First-principles data

Crystal & Space group & Method & Remark & Result & observed \\
\hline
wurtzite CdS & P63mc, hexagonal & optB88-vdW & - & formation energy -0.68 eV per atom & formation enthalpy -162 kJ/mol (α (hexagonal), 298 K) \\
NaCl-type SSr & - & DFT (LDA) & - & unit-cell edge length a 5.904 Å & a = 6.02 Å \\
Ag3Ba4Ge20 & Pm-3n, cubic & rev-vdW-DF2 & - & cell volume per atom 24.1 Å3/atom & volume 23.59 Å³/atom (diffraction) \\
orthorhombic SiSe2 & Ibam & SCAN & - & cell volume per atom 29.8 Å3/atom & volume 28.25 Å³/atom (diffraction) \\
cotunnite-type PbBr2 & Pnma & DFT (LDA) & - & formation energy -0.88 eV per atom & formation enthalpy -66.2 kcal/mol, or -0.957 eV/atom (PbCl2 type, 298 K) \\
fcc Al & - & AM05 & - & unit-cell edge length a 4.007 Å & a = 4.05 Å \\
ferberite (FeWO4) & P2/c & DFT-PBE & - & cell volume per atom 11.2 Å3/atom & volume 11.66 Å³/atom (diffraction) \\
Ag2I3O11V & Pbca, orthorhombic & DFT-PBEsol & - & unit-cell edge length a 7.009 Å; b 34.271 Å; lattice constant c 7.813 Å & - \\
B19 PdTi & - & r²SCAN+rVV10 & - & unit-cell edge length a 4.490 Å; b 2.828 Å; lattice constant c 4.838 Å & a = 4.55 Å (powder, X-ray diffraction, on the paper's own axes) \\
NaGe3P3 & Pmc21 & r²SCAN0 & - & formation energy -0.22 eV per atom & - \\
NiSnZr half-Heusler & - & revPBE+D3 & - & rigidity modulus μ of the isotropic aggregate 81.8 GPa; Young's modulus (isotropic average) 204 GPa; ν_iso 0.247; elastic constant C11 261 GPa; elastic constant C12 70.7 GPa; elastic constant C13 70.7 GPa & shear modulus 75.1 GPa (half-Heusler, isotropic polycrystal, printed as c44, RUS), Young's modulus 241.1 GPa (half-Heusler, polycrystal, nanoindentation), Poisson's ratio 0.262 (half-Heusler, polycrystal, RUS) \\
ICl & P21/c & B3LYP & it relaxed far from the starting structure & cell volume per atom 118.0 Å3/atom & volume 35.72 Å³/atom (diffraction) \\
RbBi2 & Fd-3m & revPBE+D3 & - & cell volume per atom 35.9 Å3/atom & - \\
wurtzite InN & P63mc, hexagonal & vdW-DF3-opt2 & - & unit-cell edge length a 3.554 Å; lattice constant c 5.752 Å & a = 3.54, c = 5.704 Å (hexagonal) \\
CrC6O6 & Pnma & r²SCAN0 & - & unit-cell edge length a 11.657 Å; b 11.027 Å; lattice constant c 6.295 Å & a = 11.474, b = 10.894, c = 6.189 Å (11 K, diffraction, on the paper's own axes) \\
EuSe2 & I4/mcm, tetragonal & HSEsol & - & Eu spin moment 6.91 Bohr magnetons & - \\